Q: What does rev-vdW-DF2 give for hexagonal AsSeBr (#186)?
A: The lowest optical phonon at the zone centre (negative if imaginary) is 22.21 cm⁻¹, the mean lattice thermal conductivity at 300 K is 3.217 W/(m K), the lattice thermal conductivity across the c axis at 300 K is 4.462 W/(m K) and the mean lattice thermal conductivity at 300 K with a single isotope of each element is 3.237 W/(m K).

Experimentally, unstrained GaInP2 (alloy, F-43m) has a highest zone-centre phonon of 372 cm⁻¹ (infrared transmission).
Q: What does r2SCAN give for rhombohedral GaInP2 (#160) (with the lattice vectors of InGaAs2) (remark: without LO-TO splitting)?
A: The highest zone-center phonon is 327 cm⁻¹.

Q: What does HSE06 give for monoclinic Al3InAsSb3 (#8) (+3% (001) biaxial strain)?
A: The calculated band gap is 0.75 eV.

Q: What does r2SCAN give for tetragonal YScN2 (#129)?
A: The density is 5.101 g/cm³, the mean distance to the nearest neighbour is 2.256 Å, the lattice constant a is 3.349 Å, the lattice constant c is 9.393 Å and the mean distance from the Y site to its 6 nearest neighbours is 2.396 Å.

Q: What does SevenNet-0 (machine-learned potential) give for tetragonal Zn2Cu4Y (#139)?
A: The formation energy is -0.21 eV per atom.

Task: estimate the r2SCAN result for In6NP2As3 (P3m1) (+2% biaxial strain in the (0001) plane).
Answer: volume 26.0 Å³ per atom

Q: What does PBEsol+DMFT give for hexagonal molybdenum monophosphide?
A: The largest lasting moment of a d shell in the paramagnet is 0.094 μB, the largest instantaneous moment of a d shell is 1.716 μB and the mass enhancement of the quasiparticles is 1.090.

Q: What does r2SCAN give for BaCaAg4Sn4 (Cmmm)?
A: The density of states within about 0.4 eV of the Fermi level is 0.349 states/eV per atom, the highest zone-centre vibration of the computed cell is 179.4 cm⁻¹ and the energy of mixing from BaAg2Sn2 and CaAg2Sn2 in the I4/mmm structure is 11.95 meV/atom.

Task: estimate the BEEF-vdW result for Tl2In3Cl2Br3 (Cm) (remark: doubtful: the cell and its end members may not have kept one structure).
Answer: energy of mixing from Tl5Cl2Br3 and In5Cl2Br3 in the C2/m structure 0.604 meV/atom

Q: What does HSE06 give for monoclinic Ba4PO (#10) (remark: doubtful: it includes the strain energy of another functional's geometry)?
A: The formation energy is -1.22 eV per atom.

Task: estimate the GW (G₀W₀@HSE06) result for cubic TiAu3NaS4 (#215).
Answer: calculated smallest direct gap 1.741 eV

Task: estimate the BLYP result for cubic InCu4Ca (#216).
Answer: lowest optical phonon at the zone centre (negative if imaginary) 95.27 cm⁻¹

Task: estimate the mTASK result for rhombohedral SnBaK2I6 (#146).
Answer: electron effective mass 1.01 electron masses

Q: What does BLYP give for D03 AlCu3?
A: The lowest optical phonon at the zone centre (negative if imaginary) is 135.6 cm⁻¹.

Task: estimate the HSE06+D3(BJ) result for monoclinic B2S2Te9 (#5).
Answer: lowest optical phonon at the zone centre (negative if imaginary) 22.39 cm⁻¹

Task: estimate the r2SCAN result for rhombohedral CuSiSbS (#160) (with the lattice vectors of CuSiAsS).
Answer: calculated smallest direct gap 1.307 eV

Task: estimate the BEEF-vdW result for monoclinic ScLuSi2O7 (#5).
Answer: calculated band gap 4.61 eV

Task: estimate the LDA result for tetragonal TiHfC2 (#123).
Answer: volume 10.9 Å³ per atom

Task: estimate the HSE06 result for orthorhombic Ga2AlP2Sb (#44).
Answer: volume 23.1 Å³ per atom

Q: What does PBEsol give for monoclinic InSc2Ag3Se6 (#12)?
A: The volume is 26.2 Å³ per atom.

Task: estimate the HISS result for tetragonal Ga2CuAsS2 (#119) (-2% [100] uniaxial strain).
Answer: volume 19.7 Å³ per atom

Q: What does r2SCAN give for Y4N2Br3Cl3 (Cm)?
A: The density is 4.029 g/cm³, the mean distance to the nearest neighbour is 2.542 Å, the lattice constant a is 16.83 Å, the lattice constant b is 3.845 Å, the lattice constant c is 11.02 Å and the β of the conventional cell is 122.5 °.

Task: estimate the r2SCAN result for monoclinic ZnNaRbS2 (#15) ([010]–[100] shear strain: +1.8%).
Answer: energy relative to the unstrained cell 0.388 meV/atom and shear stress 0.272 GPa

Task: estimate the r2SCAN+SOC result for trigonal Be7PbS5Se3 (#156).
Answer: formation energy -0.94 eV per atom

Task: estimate the HISS+SOC result for Ti3Pd (Pm-3n).
Answer: volume 15.9 Å³ per atom

Q: What does r2SCAN give for orthorhombic HfSi2GeO8 (#35) (P = 4.5 GPa)?
A: The volume is 9.2 Å³ per atom.

Task: estimate the PET-MAD-S 1.6 (machine-learned potential) result for tetragonal GaZn2Cu (#123).
Answer: formation energy 0.00 eV per atom

Task: estimate the HSE12+SOC result for tetragonal Zn3CdS4 (#115).
Answer: volume 21.1 Å³ per atom

Q: What does N12 give for rhombohedral Al2NP (#160) (-3% (0001) biaxial strain)?
A: The volume is 13.7 Å³ per atom.

Task: estimate the HSE06 result for tetragonal Cu5AgPt2 (#123).
Answer: calculated band gap 0.00 eV

Task: estimate the rVV10 result for ZrSn2S2Se4 (P3m1) (-1.2% uniaxial strain along [0001]) (remark: without LO-TO splitting).
Answer: highest zone-center phonon 294 cm⁻¹

Task: estimate the PBEsol+D3(BJ) result for N (P63/mmc) (at 0.5 GPa).
Answer: lowest optical phonon at the zone centre (negative if imaginary) -59.89 cm⁻¹